Computed values

Task: estimate the SevenNet-l3i5 (machine-learned potential) result for Y2ScAlN4 [P2/m].
Answer: atomic volume 12.5 Å3/atom

Q: What does DFT (PBEsol) give for FeAlF5 [#71]?
A: The net magnetization is 0.57 μB/atom.

Q: What does GFN1-xTB (tight binding) give for an isolated sheet of ZrSSe (remark: without LO-TO splitting)?
A: The highest optical phonon frequency at Γ is 298 cm-1.

Q: What does DFT (PBEsol) give for CuCrOS [#6] (+2.4% shear strain between [010] and [100]) (remark: doubtful: the cell may not be fully relaxed)?
A: The minimum first-shell distance around S is 2.278 Å and the longest S–X distance (X = first-shell neighbor) is 2.685 Å.

Q: What does LDA (VWN) give for Cr2FeRuN [#123]?
A: The calculated bandgap energy is 0.00 eV.

Task: estimate the r2SCAN meta-GGA result for FeCoPtNi [#25] (+1.6% uniaxial strain along [010]).
Answer: calculated bandgap energy 0.00 eV

Task: estimate the DFT-LDA result for CoPt [#221].
Answer: DOS within ~0.2 eV of E_F 1.886 states/eV per atom, mean magnitude of the group velocity on the Fermi surface 2.299 10⁵ m/s, spin polarization near E_F -66.41 % and largest local magnetic moment (spin contribution) 1.735 μB
When CoPt (CuAuI type, P4/mmm) is measured, the ordered moment is 1.6 μB (for Co, ordered).

Task: estimate the r2SCAN meta-GGA result for Ag3PS4 [#31] (+2.4% biaxial strain in the (001) plane).
Answer: longest P–X distance (X = first-shell neighbor) 2.075 Å and strain along the (001) plane normal -2.637 %

Task: estimate the DFT (PBE) result for LaO [#225] (on the lattice of NdO) (remark: without LO-TO splitting).
Answer: highest optical phonon frequency at Γ 373 cm-1

Task: estimate the PW91 result for Li2TaNbO6 [#148] (-1% uniaxial strain along [1-100]).
Answer: atomic volume 10.8 Å3/atom

Q: What does DFT (PBEsol) give for TiS [#187] (-1% uniaxial strain along [0001])?
A: The calculated bandgap energy is 0.00 eV.

Q: What does DFT (PBEsol) give for wurtzite GaP (+1.6% uniaxial strain along [11-20]) (remark: doubtful)?
A: The average ε_∞ is 10.46 and the mean long-wavelength refractive index is 3.233.
In the lab, unstrained GaP (F-43m) shows an electronic permittivity of 9.04 (300 K) and a refractive index of 3.3495 (at 600 nm, minimum deviation in a prism).

Q: What does MACE-MPA-0 (machine-learned potential) give for LaNi2Zn [#194] (-1.2% biaxial strain in the (0001) plane)?
A: The strain-induced change in total energy is 2.386 meV per atom and the average in-plane normal stress (+ tensile, − compressive) is -1.961 GPa.

Q: What does DFT (PBEsol) give for MnZr2MoB8 [#47]?
A: The net magnetization is 0.26 μB/atom.

Q: What does DFT-LDA give for PbBr2 [#166]?
A: The atomic volume is 32.7 Å3/atom.
Experiment gives PbBr2 (Pnma) a volume of 30.32 Å³/atom (diffraction).

Q: What does DFT (PBE) give for InAlN2 [#156] (at 15 GPa)?
A: The calculated bandgap energy is 1.20 eV.
In experiments on Al0.5In0.5N (alloy, wurtzite, P63mc), the optical gap is 2.56 eV (film, sputtered on sapphire, degenerate n-type 10^20-10^21 cm-3, Burstein-Moss shifted).

Q: What does DFT (PBE) give for Ta [Im-3m]?
A: The bulk elastic modulus is 197 GPa.
As measured, it has a bulk modulus of 200 GPa (298 K, isothermal).

Task: estimate the DFT (PBEsol) result for In3GaSb4 [#156] (+1.5% biaxial strain in the (0001) plane) (remark: doubtful).
Answer: DOS within ~0.2 eV of E_F 0.037 states/eV per atom

Task: estimate the DFT (PBE) result for HfV5CN5 [#156] (on the lattice of HfMo5CN5).
Answer: calculated bandgap energy 0.00 eV

Task: estimate the EAM (force field) result for CoAgNi [P3m1].
Answer: atomic volume 13.4 Å3/atom

Task: estimate the GW (G₀W₀@PBE) result for HfC [#186].
Answer: calculated bandgap energy 1.08 eV

Q: What does GFN1-xTB (tight binding) give for W3MoS8 [#44] (-1% uniaxial strain along [100]) (remark: doubtful)?
A: The electron effective mass m* is 1.34 m_e.

Task: estimate the DFT (PBEsol) result for ErGa2 [#191] (+1% biaxial strain in the (10-10) plane).
Answer: atomic volume 19.7 Å3/atom
As measured, unstrained ErGa2 (P6/mmm) has a volume of 20.26 Å³/atom (diffraction).

Task: estimate the DFT (PBEsol) result for KAgCl2 [#164].
Answer: atomic volume 24.6 Å3/atom

Task: estimate the DFT-LDA result for Hf3NbC4 [#221] (at 8 GPa).
Answer: calculated bandgap energy 0.00 eV

Task: estimate the r2SCAN meta-GGA result for TiWN2 [#25].
Answer: atomic volume 9.9 Å3/atom

Task: estimate the WC result for PtCo3Ge2Si2 [Pm] (remark: doubtful: it includes the strain energy of another functional's geometry).
Answer: ΔH_f -0.47 eV per atom

Task: estimate the optB88-vdW+U result for MnNiC2O6 [#148].
Answer: calculated bandgap energy 3.05 eV

Task: estimate the PBE+U result for rutile-type VF2 (+1% biaxial strain in the (001) plane).
Answer: lowest zone-centre optic mode frequency (negative when imaginary) 71.23 cm-1

Task: estimate the r2SCAN meta-GGA result for HfZrTi2Se8 [#25] (+1% biaxial strain in the (001) plane) (remark: doubtful: the average over energy may be far from the value at the Fermi level itself, and can even change the other way).
Answer: DOS within ~0.4 eV of E_F 0.235 states/eV per atom

Q: What does DFT (PBE) give for L12 PdFe3 [Pm-3m] (no spin)?
A: The DOS within ~0.4 eV of E_F is 2.004 states/eV per atom.

Task: estimate the r2SCAN meta-GGA result for α-KBH4 [#216].
Answer: orientationally averaged effective hole mass (harmonic average) 1.550 m_e